1. PbCuPt2O6 in Cmmm: r2SCAN meta-GGA mean atomic volume 12.3 Å³ per atom
2. HfNb4CN4 in R3m: r2SCAN meta-GGA mean atomic volume 11.0 Å³ per atom
3. C3Si7 in Cm, +1.6% (001) biaxial strain: PET-OMat-S (machine-learned potential) mean atomic volume 14.0 Å³ per atom
4. Mo3Pt5 in Pmm2: HSE06 hybrid DFT mean atomic volume 15.2 Å³ per atom
5. RuI3 in P-31m: DFT-LDA (remark: doubtful) mean atomic volume 29.9 Å³ per atom
6. TlGeS3 in P-31m: rev-vdW-DF2 mean atomic volume 23.4 Å³ per atom
7. LiScRhPt in F-43m: DFT (PBEsol) mean atomic volume 14.6 Å³ per atom
8. SnPdTe3Se in P3m1, +1.5% biaxial strain in the (0001) plane: r2SCAN meta-GGA mean atomic volume 27.2 Å³ per atom
9. InGa3Al2N6 in R3, -2% biaxial strain in the (11-20) plane: r2SCAN meta-GGA mean atomic volume 11.4 Å³ per atom
10. Ti3Sn in Pm-3m, +1.6% (001) biaxial strain: r²SCAN+SOC mean atomic volume 18.0 Å³ per atom
11. Mo: DFT (PBEsol) mean atomic volume 15.3 Å³ per atom [observed: volume 15.58 Å³/atom (diffraction)]
12. Mg4Pt2PdAu in R-3m: EAM (force field) mean atomic volume 18.1 Å³ per atom
13. U2PdC2 in I4/mmm: MACE-MPA-0 (machine-learned potential) mean atomic volume 15.3 Å³ per atom
14. Sc2SSe2 in Immm: DFT (PBEsol) mean atomic volume 22.3 Å³ per atom
15. InGa2AlSb4 in C2: SevenNet-l3i5+D3(BJ) (machine-learned potential) mean atomic volume 29.9 Å³ per atom
16. C22H8NiO6S12 in P21/c: rVV10 mean atomic volume 14.1 Å³ per atom [observed: volume 14.38 Å³/atom (290 K, diffraction)]
17. BiSeBr in P21/m: optPBE-vdW mean atomic volume 33.6 Å³ per atom
18. Ba4AsI5 in Immm: SOGGA mean atomic volume 44.1 Å³ per atom
19. Ga8N7Sb in I-42m: GFN1-xTB (tight binding) mean atomic volume 14.5 Å³ per atom
20. ordered Cu5Al0.5In0.5 in P-62m, -2% (0001) biaxial strain: PET-OMat-S (machine-learned potential) mean atomic volume 12.5 Å³ per atom
21. La2Hf2O5Se2 in I4/mmm, +0.75% biaxial strain in the (001) plane: SevenNet-0 (machine-learned potential) mean atomic volume 18.7 Å³ per atom
22. C18H12AuS12 in P-1: rVV10 mean atomic volume 12.8 Å³ per atom [observed: volume 12.71 Å³/atom (9 K, diffraction)]
23. Cu2Al3 in P-3m1, +1.6% uniaxial strain along [1-100]: DFT (PBEsol) mean atomic volume 14.6 Å³ per atom
24. Au2Al3Zn in Pn-3m: HSE12s mean atomic volume 18.3 Å³ per atom